Formula, Symmetry, System, Functional, Theoretical minimum direct energy gap [eV], lab value
Ga4SeS3, Cm, "sheet, 3 layers", PBE0@PBE, 3.185, -
Pb4SnS2Se3, R-3m, "(11-20) facet, 8.6 Å thick film", GGA-PBE, 1.036, -
In3TeSeS, Cm, -, HSE, 0.982, -
wurtzite HgSe, -, "(11-20) facet, 8.9 Å thick film", HSE, 1.544, bulk HgSe (F-43m): band gap = 0.0 eV (zero-gap material)
SiGe, Pmma, "(100) surface, 5.9 Å film, hydrogen-capped", HSE06@PBE, 2.189, -
1T-PtTe2, -, "(10-10) facet, 3.5 Å thick film", GGA-PBE, 1.221, "PtTe2 (layered 1T, P-3m1): band gap = 0.5 eV (monolayer, scanning tunneling spectroscopy)"
MoWS4, Cm, -, GLLB-SC, 1.957, "Mo0.5W0.5S2 (alloy, P63/mmc): smallest direct gap = 1.86 eV (300 K, A exciton transition energy, exciton binding not added)"
Ga2PAs, P3m1, "(11-20) facet, 5.9 Å thick film", revPBE, 1.452, "GaP0.5As0.5 (alloy, F-43m): smallest direct gap = 2.04 eV (polycrystal, 1e+17 carriers per cm³, 300 K, electroreflectance)"
LuOF, R-3m, -, LAK, 5.774, -
tetragonal HfO2, -, "(100) facet, 10.8 Å thick film", HSE06@PBE, 5.561, bulk HfO2 (phase not stated): smallest direct gap = 5.9 eV
BiSbS3, Cm, -, HSE06@PBE, 1.191, -
Mg2CdZnO4, P3m1, -, HSE, 2.443, -